First-principles data

Formula; Space group; Case; Theory; Remark; Result; measured
Ru3RhAl4; P4/mmm; (110) surface, 6.3 Å slab; DFT (PBEsol); -; workfunction 4.80 eV; -
Ta4NbW11; P-4m2; neutral W vacancy (site 1 of 7), vs. pure elements, 32 atoms/cell; DFT (PBEsol); -; E_form 4.38 eV; -
Ba8Pd3Cu; R-3m; neutral Pd interstitial, 24-atom cell; r2SCAN meta-GGA; -; maximum change in position of a host atom 0.141 Å; -
Na2HgF4; C2/m; (010) surface, 8.5 Å slab; r2SCAN meta-GGA; -; "avg. NN distance r_NN 2.147 Å; slab thickness d between the centres of the outermost atoms 7.117 Å; minimum distance between any two atoms 2.036 Å"; -
Pb6Se5Te; P-3m1; (10-10) surface, 7.5 Å slab; HSE06 hybrid DFT; -; calculated minimum direct band gap 1.531 eV; -
LaMn2SiN; Cmcm; -; HSE06 hybrid DFT; "not the ground state; doubtful: it includes the strain energy of another functional's geometry"; formation energy per atom -0.40 eV/atom; -
Ga4NAs2Sb; I-4; C incorporated on the N sublattice, substitution level 1/4; HSE06 hybrid DFT; doubtful: it includes the strain energy of another functional's geometry; energy of substitution 1.89 eV; -
ZrSn4S10; C2/m; free-standing 2D crystal, 1 layer thick; r2SCAN+D3(BJ); -; "avg. NN distance r_NN 2.564 Å; thickness d from the bottommost to the topmost atom 3.005 Å; a-axis lattice constant 3.663 Å; b 31.80 Å"; -
Sc3InAl2N6; Pm; Zr incorporated on the Sc sublattice (site 2 of 3), substitution level 1/6; DFT-LDA; -; "calculated largest gap near E_F 0.832 eV; calculated HOMO-LUMO gap 0.000 eV"; -
CuTa2O6 (copper(II) tantalate); P-1; -; r2SCAN meta-GGA; not the ground state; calculated band gap 1.24 eV; CuTa2O6 (phase not stated): band gap 2.4 eV (approximate)
ordered TiSi1.25Ge0.75; Cm; -; DFT-LDA; doubtful: the average over energy may be far from the value at the Fermi level itself, and can even change the other way; density of electronic states g(E) within roughly 0.4 eV on either side of the Fermi level 0.319 states/eV per atom; -
ZrS2I2; C2/m; -; rVV10; without LO-TO splitting; highest phonon wavenumber at q = 0 (without LO–TO splitting) 509 cm-1; -
BeCd3S4; P-43m; As incorporated on the S sublattice, substitution level 1/16; r2SCAN+rVV10; doubtful: it includes the strain energy of another functional's geometry; energy of substitution 2.84 eV; -
ZrSSe; P2/m; free-standing 2D crystal, 3 monolayers; rVV10; -; hole conductivity effective mass (directional harmonic mean) 0.199 mₑ; -
Na2PtTe2; Cmc21; -; HSE12s; -; calculated band gap 1.43 eV; -
ordered Ba0.5Ca0.5As; P-62m; -; DFT-LDA; doubtful: it includes the strain energy of another functional's geometry; energy of mixing ΔE_mix (reference states: CaAs and BaAs, both in space group P-62m) 35.51 meV/atom; -
W3B2; P4/mbm; C incorporated on the B sublattice, substitution level 1/12; r2SCAN meta-GGA; -; energy of substitution 2.35 eV; -
Ba2BiTaO6; R-3; Se substituting for Bi, 1 in 4; HSE06 hybrid DFT; -; "calculated largest gap near E_F 3.052 eV; calculated HOMO-LUMO gap 0.000 eV"; Ba2BiTaO6 (R-3): band gap 3.2 eV (film, 40 nm, optical absorption)
2H-niobium diselenide; -; Bi incorporated on the Se sublattice, substitution level 1/36; r2SCAN meta-GGA; doubtful: the cells may differ in a second way, such as a distortion that only some of them made, so their differences needn't come from the stated change; density of electronic states g(E) within roughly 0.4 eV on either side of the Fermi level 0.650 states/eV per atom; -
Sc10Sb3Te3; P-62m; I substituting for Te, 1 in 6; HSE06 hybrid DFT; -; density of electronic states g(E) within roughly 0.4 eV on either side of the Fermi level 0.582 states/eV per atom; -
2H-molybdenum diselenide; -; Ir incorporated on the Mo sublattice, substitution level 1/8; DFT-LDA; -; "calculated largest gap near E_F 0.249 eV; calculated HOMO-LUMO gap 0.000 eV"; MoSe2 (P63/mmc): band gap 1.1 eV (n-type)
TaIr4Al5; P4/mmm; In incorporated on the Al sublattice (site 2 of 3), substitution level 1/20; HSE06 hybrid DFT; -; density of electronic states g(E) within roughly 0.4 eV on either side of the Fermi level 0.178 states/eV per atom; -
MgZr5Zn4; P4/mmm; (101) surface, 13.0 Å film; r2SCAN meta-GGA; -; "avg. NN distance r_NN 2.855 Å; slab thickness d between the centres of the outermost atoms 12.23 Å; minimum distance between any two atoms 2.768 Å"; -
Zr2VSi2; P4/mbm; (100) surface, 13.3 Å film; SOGGA; doubtful: it includes the strain energy of another functional's geometry; surface energy 2.79 J m⁻²; -